Simulation summary

PBEsol+U predicts that triclinic Fe2Si3Ge5As3P5 (space group #1) has a strong-absorption onset (α = 10 μm⁻¹) of 1.823 eV, a reflectance R at λ = 589 nm of 50.37 %, an index of refraction at 589 nm of 5.684, a 589 nm extinction coefficient of 1.066, an index of refraction at 193 nm of 1.166 and a 193 nm extinction coefficient of 2.948.

HSE gives rhombohedral Cd2HfTiO6 (cadmium hafnium titanium oxide) (space group #146) a strong-absorption onset (α = 10 μm⁻¹) of 5.128 eV, a reflectance R at λ = 589 nm of 11.68 %, an index of refraction at 589 nm of 2.038, a 589 nm extinction coefficient of 0.000, an index of refraction at 193 nm of 2.161 and a 193 nm extinction coefficient of 0.812.

HSE predicts that monoclinic Cd2Zn4S3Se3 (space group #8) has a strong-absorption onset (α = 10 μm⁻¹) of 3.701 eV, a reflectance R at λ = 589 nm of 18.83 %, an index of refraction at 589 nm of 2.533, a 589 nm extinction coefficient of 0.003, an index of refraction at 193 nm of 2.989 and a 193 nm extinction coefficient of 1.709.

BEEF-vdW gives hexagonal calcium monophosphide (CaP) (space group #189) a strong-absorption onset (α = 10 μm⁻¹) of 1.948 eV, a reflectance R at λ = 589 nm of 32.89 %, an index of refraction at 589 nm of 3.421, a 589 nm extinction coefficient of 0.920, an index of refraction at 193 nm of 1.661 and a 193 nm extinction coefficient of 1.680.

GGA-PBEsol gives tetragonal SrSe3 (strontium selenide) (space group #113) a strong-absorption onset (α = 10 μm⁻¹) of 1.754 eV, a reflectance R at λ = 589 nm of 42.23 %, an index of refraction at 589 nm of 4.495, a 589 nm extinction coefficient of 0.964, an index of refraction at 193 nm of 1.604 and a 193 nm extinction coefficient of 1.976.

r²SCAN predicts that monoclinic CsCuTiSe3 (cesium copper titanium selenide) (space group #11) has a strong-absorption onset (α = 10 μm⁻¹) of 1.293 eV, a reflectance R at λ = 589 nm of 31.57 %, an index of refraction at 589 nm of 2.889, a 589 nm extinction coefficient of 1.328, an index of refraction at 193 nm of 1.878 and a 193 nm extinction coefficient of 1.384.

GGA-PBEsol predicts that orthorhombic Ca4SbTe2Br (space group #66) has a strong-absorption onset (α = 10 μm⁻¹) of 1.971 eV, a reflectance R at λ = 589 nm of 31.61 %, an index of refraction at 589 nm of 3.439, a 589 nm extinction coefficient of 0.640, an index of refraction at 193 nm of 1.438 and a 193 nm extinction coefficient of 1.897.

GGA-PBEsol predicts that Sr3TaNbO8 (space group R3m) has a strong-absorption onset (α = 10 μm⁻¹) of 5.170 eV, a reflectance R at λ = 589 nm of 12.42 %, an index of refraction at 589 nm of 2.089, a 589 nm extinction coefficient of 0.000 and an index of refraction at 193 nm of 2.420.

revTPSS predicts that Ca2MgV2O8 (space group R-3m) has a strong-absorption onset (α = 10 μm⁻¹) of 3.956 eV, a reflectance R at λ = 589 nm of 14.55 %, an index of refraction at 589 nm of 2.234, a 589 nm extinction coefficient of 0.000, an index of refraction at 193 nm of 2.152 and a 193 nm extinction coefficient of 0.979.

r²SCAN gives monoclinic Sn3Pb3O8 (tin lead oxide) (space group #6) a strong-absorption onset (α = 10 μm⁻¹) of 1.742 eV, a reflectance R at λ = 589 nm of 21.29 %, an index of refraction at 589 nm of 2.578, a 589 nm extinction coefficient of 0.547, an index of refraction at 193 nm of 2.077 and a 193 nm extinction coefficient of 1.635.

GGA-PBEsol predicts that CaAg2GeS4 (space group I222) has a strong-absorption onset (α = 10 μm⁻¹) of 2.164 eV, a reflectance R at λ = 589 nm of 31.58 %, an index of refraction at 589 nm of 3.527, a 589 nm extinction coefficient of 0.355, an index of refraction at 193 nm of 1.956 and a 193 nm extinction coefficient of 1.908.

In experiments on TiO2 (phase not stated), the refractive index is 2.5 (powder). revPBE0 predicts that ramsdellite TiO2 (space group Pnma) has a strong-absorption onset (α = 10 μm⁻¹) of 5.232 eV, a reflectance R at λ = 589 nm of 14.73 %, an index of refraction at 589 nm of 2.246, a 589 nm extinction coefficient of 0.000, an index of refraction at 193 nm of 2.714 and a 193 nm extinction coefficient of 1.476.

HSE predicts that Cd2ZnS3 (space group Cm) has a strong-absorption onset (α = 10 μm⁻¹) of 3.693 eV, a reflectance R at λ = 589 nm of 18.35 %, an index of refraction at 589 nm of 2.499, a 589 nm extinction coefficient of 0.004, an index of refraction at 193 nm of 2.958 and a 193 nm extinction coefficient of 1.530.

In the lab, In2O3 (Ia-3) shows a refractive index of 2.093 (at 589.3 nm, minimum-deviation prism). HSEsol predicts that corundum-type In2O3 (space group R-3c) has a strong-absorption onset (α = 10 μm⁻¹) of 3.784 eV, a reflectance R at λ = 589 nm of 11.85 %, an index of refraction at 589 nm of 2.050, a 589 nm extinction coefficient of 0.000, an index of refraction at 193 nm of 2.193 and a 193 nm extinction coefficient of 0.489.

DD-r2SCANH gives KHS (space group Pmc21) a strong-absorption onset (α = 10 μm⁻¹) of 7.207 eV, a reflectance R at λ = 589 nm of 3.825 %, an index of refraction at 589 nm of 1.486, a 589 nm extinction coefficient of 0.000, an index of refraction at 193 nm of 1.780 and a 193 nm extinction coefficient of 0.067.

r2SCAN50 predicts that triclinic Cu4Ge2Te3Se3 (space group #1) has a strong-absorption onset (α = 10 μm⁻¹) of 3.363 eV, a reflectance R at λ = 589 nm of 24.70 %, an index of refraction at 589 nm of 2.976, a 589 nm extinction coefficient of 0.000, an index of refraction at 193 nm of 2.709 and a 193 nm extinction coefficient of 1.590.